Formula & Space group & Case & observed & Method & Remark & Result \\
\hline
NiFeP$_{4}$ & No. 4 & - & - & r2SCAN meta-GGA & - & ρ 5.00 g/cm^3; energy of cohesion 4.22 eV/atom \\
AlNi$_{6}$Ta & No. 194 & NM calculation & - & r2SCAN+rVV10 & - & formation enthalpy -0.41 eV/atom \\
CdGe$_{2}$P$_{2}$ & No. 1 & - & - & r2SCAN meta-GGA & - & calculated band-gap energy 0.78 eV \\
RuYO$_{3}$ & No. 62 & - & ordered moment = 0.33 μB (for Ru, 1.7 K, neutron powder diffraction) & r2SCAN meta-GGA & - & site magnetic moment (max.) 0.58 μ_B; saturation magnetization 0.00 T; E(lowest non-FM order) − E(FM) -9 meV per magnetic atom \\
TcCo$_{3}$Bi$_{4}$O$_{12}$ & No. 25 & - & - & r2SCAN meta-GGA & - & formation enthalpy -1.25 eV/atom \\
LiMn2Ge & Cmcm & - & - & GGA-PBE & - & magnetic moment 0.00 Bohr magnetons per atom \\
CdMg$_{2}$P$_{2}$ & No. 156 & - & - & GGA-PBE & - & ρ 3.65 g/cm^3; energy relative to the most stable decomposition products 41 meV/atom; energy of cohesion 2.59 eV/atom \\
Pt$_{2}$Mg$_{5}$Pr & No. 71 & - & - & r2SCAN meta-GGA & - & ρ 6.30 g/cm^3; energy relative to the most stable decomposition products 22 meV/atom; total density of states (TDOS) at E$_{F}$ 0.48 per eV per atom \\
CsBrO$_{4}$ & No. 141 & - & - & DD-r2SCANH with spin-orbit coupling & - & DD-r2SCANH minimum direct gap minus fundamental gap 0.00 eV \\
ZnLu$_{2}$BaO$_{5}$ & No. 71 & NM calculation & - & GGA-PBE & - & ρ 8.48 g/cm^3; energy of cohesion 5.78 eV/atom \\
In$_{2}$GdCa & No. 123 & - & - & r2SCAN meta-GGA & - & magnetic moment 0.00 Bohr magnetons per atom \\
Ba2GeP2 & P21/c & - & - & HSE06 hybrid DFT & - & calculated band-gap energy 0.94 eV \\
Mg2Si & P-62m & - & - & GGA-PBE & - & magnetic moment 0.00 Bohr magnetons per atom \\
Bi$_{2}$PrO$_{4}$Br & No. 123 & - & - & r2SCAN+rVV10 & - & formation enthalpy -2.15 eV/atom \\
Pt$_{6}$RuMn & No. 225 & - & - & r2SCAN meta-GGA & - & formation enthalpy -0.26 eV/atom \\
TiBaO$_{3}$ & No. 14 & - & TiBaO3 (tetragonal, P4mm): density = 5.9988 g/cm³ (single crystal, 298 K) & r2SCAN meta-GGA & - & ρ 5.96 g/cm^3; energy relative to the most stable decomposition products -38 meV/atom; energy of cohesion 6.45 eV/atom \\
rock salt AgF & - & - & smallest direct gap = 4.63 eV (single crystal, direct transition at zone centre) & PBE0 & - & calculated smallest direct gap 3.81 eV \\
Cs$_{3}$SbF$_{6}$ & No. 146 & - & - & DD-r2SCANH with spin-orbit coupling & - & calculated band-gap energy 8.14 eV \\
MgNb2Si2 & P4/mbm & no spin & - & r2SCAN meta-GGA & - & cell volume per atom 16.0 A^3/atom \\
CoCs$_{2}$O$_{3}$ & No. 12 & - & - & r2SCAN+U & - & site magnetic moment (max.) 2.84 μ_B; saturation magnetization 0.00 T; E(lowest non-FM order) − E(FM) -289 meV per magnetic atom \\
PdNiCs$_{2}$F$_{8}$ & No. 123 & - & - & r2SCAN+U & - & site magnetic moment (max.) 1.61 μ_B; saturation magnetization 0.00 T; E(lowest non-FM order) − E(FM) -34.9 meV per magnetic atom \\
Ir10B & P3m1 & - & - & r2SCAN meta-GGA & - & ρ 21.53 g/cm^3; energy of cohesion 7.07 eV/atom; total density of states (TDOS) at E$_{F}$ 0.78 per eV per atom \\
ScNdRb$_{2}$Se$_{4}$ & No. 166 & - & - & HSE06 hybrid DFT & 4f levels left out & calculated smallest direct gap 3.03 eV \\
Sn$_{2}$P$_{2}$S$_{6}$ & No. 14 & - & Sn2P2S6 (monoclinic, second modification): density = 3.57 g/cm³ (X-ray density) & r2SCAN+rVV10 & - & ρ 3.55 g/cm^3; energy relative to the most stable decomposition products -23 meV/atom; energy of cohesion 3.67 eV/atom \\
KI$_{3}$ & No. 2 & - & - & GGA-PBE & - & ρ 2.88 g/cm^3; energy relative to the most stable decomposition products 1 meV/atom; energy of cohesion 1.96 eV/atom \\
CuYGe & No. 186 & - & - & GGA-PBE & - & cell volume per atom 19.2 A^3/atom \\
pyroxmangite (MnSiO3) & P-1 & - & volume = 11.60 Å³/atom (diffraction) & r2SCAN+U & - & cell volume per atom 11.6 A^3/atom \\
cubic SrF2 & Fm-3m & (111) surface & surface energy = 0.356 J/m² (single crystal, (111) face, cleavage) & r2SCAN meta-GGA & - & specific surface energy 0.44 J m⁻² \\
Al$_{2}$ClF$_{5}$ & No. 63 & - & - & r2SCAN+rVV10 & - & magnetic moment 0.00 Bohr magnetons per atom \\
IrSeI & F-43m & - & - & r2SCAN meta-GGA & - & magnetic moment 0.00 Bohr magnetons per atom \\
Ba4CoO5 & Cmcm & - & - & r2SCAN+U & - & cell volume per atom 19.3 A^3/atom \\
GdIr2Si & Cmcm & - & - & r2SCAN meta-GGA & - & cell volume per atom 18.0 A^3/atom \\